Task: estimate the r²SCAN result for tetragonal Br2In in I-4, no. 82.
Answer: calculated Eg^dir 3.58 eV

Task: estimate the r²SCAN result for RbF in Pm-3m.
Answer: calculated Eg^dir 7.26 eV
Measurements on RbF (Fm-3m) find an optical gap of 9.5 eV (lowest absorption peak).

Task: estimate the HSE result for trigonal Au7IP10 in P-31m, no. 162.
Answer: calculated Eg^dir 1.11 eV

Task: estimate the GGA-PBE result for rhombohedral Bi2Se3 in R-3m.
Answer: calculated Eg^dir 0.77 eV
In the lab, Bi2Se3 (R-3m) shows a band gap of 0.16 eV (layered, ambient-pressure phase, optical).

Task: estimate the HSE result for monoclinic ClRb5S2 in P2_1/c, no. 14.
Answer: calculated Eg^dir 2.86 eV

Q: What does HSE give for 3R-AgO2Rh?
A: The calculated Eg^dir is 2.46 eV.

Q: What does HSE give for orthorhombic LaS3Y in Cmcm, no. 63?
A: The calculated Eg^dir is 2.04 eV.
Experimentally, LaS3Y (P21/m) has a band gap of 2.0 eV (at an unstated temperature).

Q: What does r²SCAN give for trigonal O6Ru2Sr in P-31m, no. 162?
A: The calculated Eg^dir is 1.19 eV.
As measured, it has a band gap of 0.4 eV (single crystal, 10 K, Ru L3 RIXS).

Q: What does r2SCAN+rVV10 give for CsLiZn2Br6 in I4/mcm?
A: The calculated Eg^dir is 3.69 eV.

Q: What does r2SCAN+rVV10 give for orthorhombic Br4CsTi in Cmcm, no. 63?
A: The calculated Eg^dir is 0.78 eV.

Task: estimate the HSE06+D3 result for monoclinic ClI2O3S in C2/m, no. 12.
Answer: calculated Eg^dir 1.22 eV, crystal density 3.91 g/cm3 and decomposition energy ΔEd (compound minus competing phases) 49 meV per atom

Q: What does HSE give for tetragonal Ba4InNbO8 in P4/nmm, no. 129?
A: The calculated Eg^dir is 4.16 eV.

Task: estimate the r²SCAN result for SrGe2 in Pnma.
Answer: calculated Eg^dir 0.86 eV

Task: estimate the HSE06+D3 result for orthorhombic AsBrHg2 in Pmma, no. 51.
Answer: calculated Eg^dir 1.27 eV and crystal density 7.71 g/cm3

Q: What does HSEsol give for tetragonal ClSbSr2 in I4_1/amd, no. 141?
A: The calculated Eg^dir is 1.37 eV, the calculated band gap with SOC is 1.33 eV, the crystal density is 4.09 g/cm3 and the decomposition energy ΔEd (compound minus competing phases) is 73 meV per atom.

Q: What does HSE give for Cs2AgBiI6 in I4/m?
A: The calculated Eg^dir is 2.61 eV.

Q: What does r2SCAN+rVV10 give for triclinic Mg(OH)2·H2O in P1, no. 1?
A: The calculated Eg^dir is 4.26 eV.

Task: estimate the PBE0 result for monoclinic BaF10Zr2 in P2_1/c, no. 14.
Answer: calculated Eg^dir 9.82 eV, crystal density 3.63 g/cm3 and decomposition energy ΔEd (compound minus competing phases) 12 meV per atom
When BaF10Zr2 (β) is measured, the density is 4.35 g/cm³.

Task: estimate the PBE0 result for cubic F6SrTi in Fm-3m, no. 225.
Answer: calculated Eg^dir 8.02 eV, crystal density 2.63 g/cm3 and decomposition energy ΔEd (compound minus competing phases) -100 meV per atom

Q: What does r2SCAN+rVV10 give for tetragonal HoKS2 in I4/mcm, no. 140 (remark: 4f levels left out)?
A: The calculated Eg^dir is 2.84 eV.

Q: What does HSE give for Rb2HfF6 in I4/m?
A: The calculated Eg^dir is 8.78 eV, the crystal density is 3.64 g/cm3 and the decomposition energy ΔEd (compound minus competing phases) is 21 meV per atom.

Q: What does HSE give for rhombohedral GaInO4Zn in R3m, no. 160?
A: The calculated Eg^dir is 3.05 eV.
Measurements on GaInO4Zn (R-3m) find a band gap of 3.5 eV (single crystal).

Q: What does HSE give for orthorhombic CdCsSe3Sm in Cmcm, no. 63 (remark: 4f levels left out)?
A: The calculated Eg^dir is 3.03 eV.
In experiments on it, the band gap is 2.45 eV (single crystal, (001) face).

Task: estimate the HSE result for monoclinic Hf2MgN4Zn in Pm, no. 6.
Answer: calculated Eg^dir 3.35 eV

Q: What does HSE give for tetragonal Cu3KO4 in P4/mmm, no. 123?
A: The calculated Eg^dir is 2.95 eV and the crystal density is 4.03 g/cm3.

Q: What does HSE give for rhombohedral Ca4F4MgSe3 in R-3m, no. 166?
A: The calculated Eg^dir is 3.67 eV.

Task: estimate the HSE result for orthorhombic Cu2KS4Ta in Ama2, no. 40.
Answer: calculated Eg^dir 3.07 eV

Task: estimate the r2SCAN+U result for cubic Ba2IrMnO6 in Fm-3m, no. 225.
Answer: calculated Eg^dir 0.20 eV

Task: estimate the r2SCAN+rVV10 result for rhombohedral Cs2F12Ra2V3 in R-3, no. 148.
Answer: calculated Eg^dir 2.46 eV

Task: estimate the HSEsol result for tetragonal AgKTe2 in P4/mbm, no. 127.
Answer: calculated Eg^dir 1.04 eV, crystal density 5.06 g/cm3 and decomposition energy ΔEd (compound minus competing phases) 130 meV per atom

Task: estimate the HSE result for cubic Be2K2O3 in I2_13, no. 199.
Answer: calculated Eg^dir 4.29 eV, crystal density 2.24 g/cm3 and decomposition energy ΔEd (compound minus competing phases) 78 meV per atom

Task: estimate the HSE result for rhombohedral Ag3ClSe in R3, no. 146.
Answer: calculated Eg^dir 1.56 eV